Benchmark for half-Heusler TiPtSn (F-43m)

Volume: calculated: revPBE+D3 19.22 Å³/atom; PET-OMATPES (a learned potential that was trained on r²SCAN), at its own relaxed structure and not DFT's 19.79 Å³/atom; r²SCAN+D4 19.61 Å³/atom; vdW-DF2 21.73 Å³/atom; rVV10 20.62 Å³/atom; HSE06 19.54 Å³/atom; PBE0 19.53 Å³/atom; LDA 18.98 Å³/atom; vdW-DF-cx 19.5 Å³/atom; PBEsol 19.43 Å³/atom; TM 19.5 Å³/atom; LAK 20.4 Å³/atom; r²SCAN 19.76 Å³/atom; r²SCAN+D3 19.47 Å³/atom | measured: 19.48 Å³/atom (diffraction)
Lattice constant a: calculated: LDA 6.107 Å; AM05 6.149 Å; rVV10 6.278 Å; revPBE+D3 6.132 Å; HSE06 6.165 Å; BLYP 6.323 Å; PBE 6.228 Å; HSE06+D3 6.084 Å; PBE0 6.166 Å; B3LYP 6.244 Å; BEEF-vdW 6.255 Å; PBEsol 6.154 Å; r²SCAN+rVV10 6.169 Å; r²SCAN 6.193 Å | measured: 6.16 Å (diffraction)